Simulation summary

As measured, WS2 (P63/mmc) has a smallest direct gap of 2.0 eV (300 K, A exciton transition energy, exciton binding not added). rVV10 predicts that 2H-tungsten disulfide has a theoretical minimum vertical band gap of 1.698 eV. GGA-PBE predicts that Al4PAs3 (Pmm2) (remark: doubtful) has a directionally averaged hole effective mass (harmonic mean) of 0.290 m0. r2SCAN+D3(BJ) gives ordered In0.6Ga0.4N (Cm, no. 8) (+1.5% strain along the [010] axis, no transverse cell relaxation) a theoretical energy band gap of 0.50 eV. GGA-PBEsol gives zinc-blende Si0.5Ge0.5 (+2% strain along the [111] axis, no transverse cell relaxation) a lowest zone-center optical phonon frequency (negative if imaginary) of 396.4 1/cm. PET-OMat-S (machine-learned potential) gives CrB-type YGe (Cmcm) a volume per atom of 23.0 A^3/atom. GGA-PBE predicts that ordered Sn0.2Si0.8C (R3m, no. 160) (-1% (0001) biaxial strain) has a unit cell dimension a of 3.161 Å, a c lattice constant of 39.52 Å, a calculated density of 4.239 g/cm^3, an average nearest-neighbor distance of 1.908 Å, a shortest bond length from Si to its first coordination sphere of 1.848 Å and a longest Si bond length in the first coordination shell of 1.930 Å. PET-OMat-S (machine-learned potential) predicts that GaAl2P3 (I-4m2) has a bulk modulus B_0 of 79 GPa. PBE+D3(BJ) gives SbNbTe4 (P-6m2) a ΔE_f of -0.14 eV/atom. GGA-PBEsol gives ordered Mg0.25Cd0.25Zn0.5Te (Cm, no. 8) a CBM effective mass of 0.10 m0. MEAM (force field) predicts that FeCo9 (P-6m2, no. 187) has a second-order elastic constant C44 of 69.19 GPa. In experiments on GeBi2Te4 (R-3m), the band gap is 0.18 eV. optB88-vdW gives GeBi2Te4 (I-4m2) a theoretical energy band gap of 0.00 eV. PET-OMat-S (machine-learned potential) gives RuCoNi2 (R-3m, no. 166) a lowest zone-center optical phonon frequency (negative if imaginary) of 101.8 1/cm. r²SCAN predicts that Co3Pt2Si10 (I4/mmm, no. 139) (-1.5% (100) biaxial strain) has a c lattice constant of 28.26 Å, a calculated density of 6.952 g/cm^3, an average nearest-neighbor distance of 2.307 Å, a shortest bond length from Co to its first coordination sphere of 2.266 Å, a longest Co bond length in the first coordination shell of 2.329 Å and a strain perpendicular to the (100) plane of 1.353 %. GGA-PBE predicts that ZnHgS2 (P-4m2) has a CBM effective mass of 0.08 m0. MACE-MPA-0 (machine-learned potential) predicts that ZrHf3Si4 (Cmc21) has a bulk modulus B_0 of 157 GPa. Experiment gives GeTe (R3m) a shear modulus of 20 GPa (resonant ultrasound spectroscopy at room temperature) and a Young's modulus of 50.9 GPa (resonant ultrasound spectroscopy at room temperature). Experiment gives GeTe (rhombohedral, R3m) a Poisson's ratio of 0.25 (ceramic, 300 K, derived from ultrasonic sound velocities). CHGNet 0.3.0 (machine-learned potential) predicts that beta-germanium telluride has an arithmetic mean of the Voigt and Reuss shear moduli of 4.79 GPa, a polycrystalline Young's modulus (Hill) of 13.88 GPa, a second-order elastic constant C11 of 54.05 GPa, a second-order elastic constant C12 of 40.40 GPa, a second-order elastic constant C44 of 3.77 GPa and a VRH Poisson's ratio of 0.449. GGA-PBE predicts that Ga2PSb (P-4m2) (+2.4% biaxial strain in the (001) plane) has a volume per atom of 25.9 A^3/atom. PBE+D3(BJ) gives VNbS2Se2 (P3m1, no. 156) a volume per atom of 18.9 A^3/atom. PET-OMat-S (machine-learned potential) gives Ti4CN3 (Pmmm) (at 3 GPa) a volume per atom of 9.6 A^3/atom. r²SCAN gives ordered Zr0.5Ti0.5N (P3m1, no. 156) a theoretical energy band gap of 0.00 eV. PBE+D3(BJ) gives Sn2SSe3 (P3m1) a ΔE_f of -0.18 eV/atom. SevenNet-l3i5 (machine-learned potential) gives Cr6RuPdN2 (P4/mmm, no. 123) a lowest zone-center optical phonon frequency (negative if imaginary) of -71.66 1/cm. PET-OMat-S (machine-learned potential) predicts that ordered RuGe0.25Si0.75 (R3, no. 146) (+1% (0001) biaxial strain) has an E_strained − E_unstrained of 3.203 meV atom⁻¹ and a mean in-plane normal stress in the tension-positive convention of 3.699 GPa. HSEsol predicts that carbon dioxide (P6_222, no. 180) has a theoretical energy band gap of 8.68 eV. GGA-PBEsol gives Fe6CoPt (P4/mmm, no. 123) (+3% (001) biaxial strain) a strain perpendicular to the (001) plane of -3.675 %. PBE+U predicts that Ni2Sn3O8 (C2, no. 5) has a unit cell dimension a of 9.051 Å, a unit-cell parameter b of 6.372 Å, a c lattice constant of 5.745 Å and a conventional unit-cell parameter β of 101.6 °. GGA-PBE gives TaVSe5 (Pm) (at 1 GPa) an electronic DOS in a window of about ±0.2 eV centered on the Fermi energy of 0.598 states/eV per atom, a spin polarisation of the electronic states near the Fermi level of 28.67 % and a highest spin magnetic moment among all atomic sites of 0.818 μB. Experimentally, unstrained CuS2 (Pa-3) has a volume of 16.17 Å³/atom (diffraction). GGA-PBEsol gives pyrite-type copper disulfide (uniaxial strain ∥ [111]: -2%) a volume per atom of 15.4 A^3/atom. GGA-PBE gives ordered Si0.5Sn0.5 (P6_3mc, no. 186) (-0.5% (0001) biaxial strain) (remark: doubtful) a mean in-plane normal stress in the tension-positive convention of -0.549 GPa. LDA (VWN) gives CsPt2S3 (R-3m, no. 166) a theoretical minimum vertical band gap of 1.231 eV. revPBE gives ordered Ga0.5Al0.5As (P3m1, no. 156) a Debye temperature from elastic wave velocities of 343.3 K. GGA-PBEsol predicts that MnSnTa2O8 (C2/m) (+2.4% biaxial strain in the (100) plane) has a longest Sn bond length in the first coordination shell of 2.091 Å and a strain perpendicular to the (100) plane of -2.184 %.